DFT results

At the r2SCAN level, SrCa2CdO4 (R-3m, rhombohedral) shows a net spin moment of 0.00 μB per atom.
At the r2SCAN level, RhGa5(001) (I4/mcm, tetragonal) shows a surface energy σ of 0.91 J m-2.
At the r2SCAN level, BaMg2Au3 (Cmcm) shows a calculated VBM–CBM gap of 0.00 eV.
According to r2SCAN+rVV10, Sc5Te2 (C2/m) has an average volume per atom of 23.5 Å3/atom.
At the r2SCANh level, Ag6SiO4(SO4) (I41/amd, tetragonal) shows an average volume per atom of 13.6 Å3/atom. In the lab, Ag6SiO4(SO4) (I41/amd) shows a volume of 13.75 Å³/atom (diffraction).
According to r2SCAN, Bi3VO7 (P-1) has a mass per unit volume of 7.63 g/cm^3, an energy relative to competing phases of -18 meV per atom and a crystal binding energy relative to isolated atoms of 4.62 eV per atom.
According to HSE06, wurtz-stannite Li2CdSnS4 has a calculated VBM–CBM gap of 3.10 eV. As measured, Li2CdSnS4 (Pmn21) has an optical gap of 3.26 eV (diffuse-reflectance spectroscopy).
According to r2SCAN+rVV10, AgZn2O(BO3) (P1, triclinic) has a bulk modulus B of 70 GPa.
At the r2SCAN level, the (11-1) surface of NbSi15B8P8 (C2) shows a surface energy σ of 1.60 J m-2.
According to r2SCAN+rVV10, the (100) surface of MgSnSb2 (I-42d) has a surface energy σ of 0.61 J m-2.
At the r2SCAN level, Ca2Au6Sb(0001) (P-3m1, trigonal) shows an electron work function of 3.46 eV.
According to the study of adsorption in HSE06+D4 (starting from r2SCAN's structures), Sr3Co2O6(11-20) (R-3c, rhombohedral) has an adsorption energy ΔE_H calculated with HSE06+D4 of -1.65 eV.
At the HSE06 level, Sr2CuO2Br (R-3m, rhombohedral) shows a calculated VBM–CBM gap of 4.19 eV.
According to r2SCAN+rVV10, Ag3SbSe3 (R3c, rhombohedral) has a formation energy of -0.16 eV per atom.
According to r2SCAN+U, Ga7Ti8SbF48 (P-1) has a calculated VBM–CBM gap of 1.93 eV.
According to r2SCAN, ZrF4 (P21/c, monoclinic) has a mass per unit volume of 4.62 g/cm^3, an energy relative to competing phases of -1166 meV per atom and a crystal binding energy relative to isolated atoms of 5.89 eV per atom. In experiments on ZrF4 (C2/c), the density is 4.6 g/cm³ (289 K) and the cohesive energy is 5.85 eV per atom (heats of formation).
At the r2SCAN+rVV10 level, TlBF4 (Pnma, orthorhombic) shows a bulk modulus B of 26 GPa. Measurements on TlBF4 (Pnma) find a bulk modulus of 16.8 GPa.
According to HSE06, Bi2TiO5 (Cmc21, orthorhombic) has a calculated VBM–CBM gap of 3.88 eV.
According to r2SCAN, Fe2P-type Pt2Ge(11-21) has a *CO adsorption energy ΔE from r2SCAN of -1.833 eV.
According to r2SCAN, MnSiO3 (C2/c, monoclinic) has a maximum on-site magnetic moment of 4.19 μ_B, a saturation magnetization of 0.00 T and an energy gain of the FM state over the most stable alternative spin configuration of -28 meV per magnetic atom.
According to r2SCAN, CePd2Ge2 (I4/mmm, tetragonal) has a mass per unit volume of 8.69 g/cm^3, an energy relative to competing phases of -27 meV per atom, a crystal binding energy relative to isolated atoms of 4.83 eV per atom and a DOS(EF) of 0.57 per eV per atom.
According to r2SCAN, Ni19Ge12 (C2, monoclinic) has an average volume per atom of 12.3 Å3/atom.
According to HSE06, ZnAlAsSe (R3m) has a calculated minimum direct band gap of 2.47 eV and a calculated fundamental gap including spin–orbit effects of 2.36 eV.
At the r2SCAN+rVV10 level, Bi3RuO7 (C2221, orthorhombic) shows a net spin moment of 0.00 μB per atom.
According to HSE06, LaMgAl11O19 (P63mc, hexagonal) has a calculated minimum direct band gap of 6.91 eV, a calculated fundamental gap including spin–orbit effects of 6.85 eV, a mass per unit volume of 4.27 g/cm^3 and an energy relative to competing phases of -5 meV per atom. Measurements on LaMgAl11O19 (hexagonal, P63/mmc) find a density of 4.18 g/cm³ (single crystal).
At the G0W0 with the Wannier-Mott model (from r2SCAN) level, defect chalcopyrite ZnGa2Te4 (I-4, tetragonal) (remark: estimated for the indirect exciton, with the direct one at 2.20 eV, and with the binding by the Wannier-Mott model) shows a calculated optical energy gap from BSE on top of G0W0 of 2.06 eV. In the lab, ZnGa2Te4 (I-4) shows a band gap of 1.35 eV (defect chalcopyrite, 298 K, structure assignment uncertain).
According to r2SCAN+U, NiTaO4 (I41md, tetragonal) has a mass per unit volume of 7.83 g/cm^3 and an energy relative to competing phases of 90 meV per atom.
According to r2SCAN, NaNd(CO3)2 (Pmc21) has an average volume per atom of 11.5 Å3/atom.
According to an estimate of Ce³⁺'s light (r2SCAN+U ΔSCF and a learned potential's force constants), Na3GdI2Br4 (P21/c, monoclinic) has an estimated Stokes shift of the Ce³⁺ emission of 0.09 eV and an estimated bandwidth of each component of the Ce³⁺ emission doublet at 300 K of 113 meV.
At the r2SCAN level, NaPrMo2O8(123) (I-4, tetragonal) shows a surface energy σ of 0.75 J m-2.
At the r2SCAN level, Ta3Si2N(221) (P4132, cubic) (remark: on the SiN side of (221), with the saddle 0.84 eV below the gas) shows a r2SCAN activation energy for H2O dissociation from the gas phase of 0.00 eV.
At the r2SCAN level, Zr4IrCu (I422, tetragonal) shows a bulk modulus B of 133 GPa.